When rhombohedral GaAlNP [R3m, No. 160] (P = 5 GPa) is calculated with PBEsol, the lowest optical phonon at the zone centre (negative if imaginary) is 112.6 cm⁻¹. When monoclinic W3Mo2 [C2/m, No. 12] is calculated with PBE, the lattice constant a is 13.11 Å, the lattice constant b is 4.489 Å, the lattice constant c is 2.752 Å, the density is 15.40 g/cm³, the mean distance to the nearest neighbour is 2.749 Å and the β of the conventional cell is 98.03 °. When trigonal InGa2PAs2 [P3m1, No. 156] is calculated with HSE03, the theoretical band gap is 0.39 eV. We ran r²SCAN on cubic Co3InN [Pm-3m, No. 221] (treated as non-magnetic) and found that its density of states within about 0.4 eV of the Fermi level is 1.134 states/eV per atom. We ran PBE on trigonal Pd2NiSi6 [P-3m1, No. 164] and found that its density is 5.250 g/cm³, its mean distance to the nearest neighbour is 2.426 Å, its lattice constant a is 3.998 Å, its lattice constant c is 10.06 Å and its mean distance from the Pd site to its 8 nearest neighbours is 2.504 Å. When orthorhombic MnFePtCo5 [Pmmm, No. 47] (-3.6% [001] uniaxial strain, lateral dimensions fixed) is calculated with PBEsol (remark: doubtful), the density of states within about 0.2 eV of the Fermi level is 1.543 states/eV per atom, the spin polarisation near the Fermi level is 10.17 % and the energy relative to the unstrained cell is 16.55 meV/atom. Measurements on unstrained CaCu3Ti4O12 (Im-3) find a volume of 10.15 Å³/atom (diffraction). We ran PBEsol on CaCu3Ti4O12 [Im-3] (+0.75% biaxial strain in the (111) plane) and found that its volume is 10.1 Å³ per atom. We ran PET-OMat-S (machine-learned potential) on cubic MoCoSi [F-43m, No. 216] (-3% biaxial (001) strain at constant perpendicular cell length) and found that its energy relative to the unstrained cell is 36.97 meV/atom and its mean in-plane stress, positive in tension is -15.08 GPa. When cubic Al4P3N [P-43m, No. 215] is calculated with PBEsol, the theoretical band gap is 0.42 eV. We ran TPSS on monoclinic InAl3O6 [Cm, No. 8] (remark: doubtful: it includes the strain energy of another functional's geometry) and found that its energy of formation is -2.60 eV per atom. Measurements on WC (P-6m2) find a volume of 10.32 Å³/atom (diffraction). When WC [Fm-3m] is calculated with LDA, the volume is 10.0 Å³ per atom. We ran PBEsol on tetragonal NbAg [P4/nmm, No. 129] and found that its volume is 17.2 Å³ per atom. When rhombohedral MgCd3Zn3Se7 [R3m, No. 160] is calculated with PET-OMat-S (machine-learned potential), the lowest optical phonon at the zone centre (negative if imaginary) is 21.71 cm⁻¹. When trigonal PbWS3Se [P3m1, No. 156] (P = 3 GPa) is calculated with LDA, the density of states within about 0.2 eV of the Fermi level is 0.618 states/eV per atom. We ran MACE-MPA-0 (machine-learned potential) on rhombohedral GaAlO3 [R3c, No. 161] (+1.6% biaxial (0001) strain at constant perpendicular cell length) and found that its energy relative to the unstrained cell is 8.202 meV/atom and its mean in-plane stress, positive in tension is 8.505 GPa. We ran PBEsol on BeCd3O4 [P3m1] and found that its energy of formation is -1.24 eV per atom.